First-principles data

We ran optB88-vdW on AuBr (P63mc) (remark: doubtful: it includes the strain energy of another functional's geometry) and found that its E − E(I41/amd) is 241.4 meV atom⁻¹.
When Na₂CuSi₂O₆ (P2₁/c, monoclinic) is calculated with DFT (PBE), the largest local magnetic moment (spin contribution) is 0.596 μ_B.
When ScGa₂AlN₄ (P4̄2m, tetragonal) (-0.5% isotropic strain within the (001) plane) is calculated with DFT (PBEsol), the computed electronic band gap is 2.53 eV.
We ran PET-OMat-S (machine-learned potential) on ZnSiPSb (Pmm2, orthorhombic) and found that its heat of formation is -0.05 eV/atom.
When KAlRu2O6 (Imm2) (+1% biaxial strain in the (001) plane, other dimensions held) is calculated with r2SCAN meta-GGA (remark: doubtful: the average over energy may be far from the value at the Fermi level itself, and can even change the other way), the DOS near EF (about ±0.2 eV) is 0.583 states/eV per atom.
We ran HSE06@PBE on B2 CsBr ((110) biaxial strain, ε∥ = +2.4%, ε⊥ = 0) and found that its computed minimum direct band gap is 5.534 eV. In the lab, unstrained CsBr (Pm-3m) shows a band gap of 7.3 eV.
We ran DFT-LDA on NiBNP (P-6m2) (+2.4% biaxial strain in the (0001) plane, other dimensions held) and found that its DOS near EF (about ±0.2 eV) is 0.562 states/eV per atom, its strain energy per atom is 28.39 meV atom⁻¹ and its mean biaxial stress (tension positive) is 14.10 GPa.
When PtZnSn₂ (P3̄m1, trigonal) is calculated with DFT (PBE), the volume per atom is 21.9 Å³/atom.
When wurtzite AlN (P6₃mc, hexagonal) (uniaxial [112̄0] strain of -1.6%) is calculated with DFT (PBEsol), the ε(0) is 8.5. Measurements on unstrained AlN (P63mc) find a static permittivity of 8.9 (at 1 GHz).
We ran DFT (PBE) on WMoN2 (Pmma) (+1% uniaxial strain along [010]) and found that its DOS near EF (about ±0.2 eV) is 0.431 states/eV per atom, its strain energy per atom is 1.511 meV atom⁻¹ and its uniaxial tensile stress (negative in compression) is 4.914 GPa.
We ran MACE-MPA-0 (machine-learned potential) on ZnS (P6₃/mmc, hexagonal) and found that its heat of formation is -0.50 eV/atom. In experiments on ZnS (β, F-43m), the formation enthalpy is -203 kJ/mol.
When HfZrO₄ (P4̄m2, tetragonal) ((001) biaxial strain, ε∥ = +1.5%, ε⊥ = 0) is calculated with HSE06@PBE, the computed electronic band gap is 6.08 eV.
When Fe₃Pt₂Ni₅ (C2/m, monoclinic) (+3% isotropic strain within the (001) plane) is calculated with EAM (force field), the volume per atom is 11.6 Å³/atom.
When a two-dimensional (2D) nanosheet of Bi₃SbSe₆ is calculated with HSE06 hybrid DFT (remark: doubtful), the CBM depth below vacuum is 4.88 eV.
We ran DFT (PBE) on KAgGeF₆ (F4̄3m, cubic) (at the lattice parameters of KAgSiF₆) and found that its average nearest-neighbor distance ⟨dNN⟩ is 2.013 Å and its mean distance between the germanium site and the 6 closest atoms is 1.826 Å.
When ideal beta-cristobalite GeO₂ is calculated with SCAN, the computed minimum direct band gap is 3.140 eV. When GeO2 (rutile, P42/mnm) is measured, the band gap is 4.68 eV (10 K, optical absorption).